First-principles data

DFT (PBEsol) predicts that LaMnSi2 (Cmcm, no. 63) has a mean atomic volume of 17.9 Å3/atom. When LaMnSi2 (Cmcm) is measured, the volume is 18.86 Å³/atom (293 K, diffraction). DFT (r2SCAN) gives Ba2Bi3Pa (Fddd, no. 70) a shear modulus of 21 GPa and an elastic modulus (E) of 53 GPa. DFT (PBEsol) gives B2 AlSc(210) surface a γ_surf of 1.64 J m-2. DFT (r2SCAN) gives Mn4N3 (I4/mmm, no. 139) a mean atomic volume of 10.1 Å3/atom. DFT (r2SCAN) gives Li2Mn3O7 (P-1) a maximum magnetic moment on an individual atom of 2.43 μB, a Js of 0.00 T and an energy advantage of parallel spin alignment over the best alternative arrangement of -7 meV per magnetic atom. G0W0 from r²SCAN, with r²SCAN's spin-orbit correction gives SnSr2 (Pnma, no. 62) (light: 638, lifetime: 1, gap: G0W0, bands: semilocal) a calculated absorber band gap in the cell of 0.73 eV. ensemble Monte Carlo (on r²SCAN's valleys corrected by HSE06) gives RbK2Ag3Sb2 (R-3m) (bands: hse06, direction: fastest, kelvin: 300, field: 100, length: 50) an electron peak velocity v_peak of 0.53 10⁷ cm/s, an electric field to reach 90% of the maximum electron drift velocity of 21 kV/cm, an electron velocity roll-off from the peak field Ep to 2E_p of 17 %, an electron drift velocity under an applied field of 100 kV/cm of 0.36 10⁷ cm/s, an average energy per electron in an electric field of 100 kV/cm of 0.444 eV and a mean electron velocity over the first 50 nm of travel (E = 100 kV/cm) of 0.92 10⁷ cm/s. DFT (r2SCAN) predicts that TbAgGa2 (Pnma) has a mean atomic volume of 19.1 Å3/atom. HSE06+D3 gives Cd2Se3Zn (Imm2, no. 44) a mean atomic volume of 25.7 Å3/atom. G0W0 from r²SCAN predicts that AuCs3Sn4 (Pmmn, no. 59) (start: r²SCAN, carriers: electrons) has a G₀W₀ conduction-band effective mass in the light-mass direction of 0.35 m0, a maximum eigenvalue of the G0W0 electron effective mass tensor of 1.08 m0, a G0W0 electron density-of-states effective mass of 0.82 m0, an assured G0W0 electron DOS effective mass of 0.82 m0, an electron complexity factor (G0W0) of 2 and an assured electron complexity factor (G0W0) of 2. AFQMC on cohesion (against r²SCAN) gives CCaN2 (R-3m, no. 166) a change in cohesive energy on going from DFT to auxiliary-field QMC of -0.13 eV atom⁻¹. r²SCAN+rVV10 gives chalcopyrite P2SnZn(001) surface (I-42d, no. 122) a γ_surf of 1.00 J m-2. DFT (r2SCAN) predicts that the (01-1) surface of Ca4P6O19 (P-1) has a VBM depth below vacuum of 7.87 eV. r²SCAN+rVV10 predicts that BiInO4 (P2/c, no. 13) has a magnetic moment of 0.00 Bohr magnetons per atom. DFT (r2SCAN) predicts that Co13Fe2(120) surface (P-1, no. 2) has a γ_surf of 2.43 J m-2. DFT (r2SCAN) predicts that RbHTeO3 (P-1) has a mean atomic volume of 17.1 Å3/atom. DFT (r2SCAN) gives ScTi2N3 (Immm) a magnetic moment of 0.00 Bohr magnetons per atom. DFT (r2SCAN) gives Fe3Si2V (C2/m, no. 12) a bulk modulus B of 231 GPa. DFT (r2SCAN) predicts that the (21-31) surface of La2PtSi3 (P6/mmm) has a γ_surf of 1.33 J m-2. AFQMC on cohesion (against r²SCAN) gives MgN2Zr (I4_1/amd, no. 141) a change in cohesive energy on going from DFT to auxiliary-field QMC of 0.07 eV atom⁻¹. DFT (r2SCAN) predicts that KO8V4(100) surface (I4/m, no. 87) has a work function of 3.74 eV. DFT (r2SCAN) predicts that Ca6NbO8(311) surface (Fm-3m, no. 225) (remark: may be polar) has a γ_surf of 1.09 J m-2. DFT (r2SCAN) gives As2HgO6 (P-31m, no. 162) a bulk modulus B of 146 GPa. hybrid DFT (HSE06) predicts that Sc2Se3 (Fddd) has a calculated band-gap energy of 1.46 eV. In the lab, Sc2Se3 (Fddd) shows a band gap of 2.13 eV.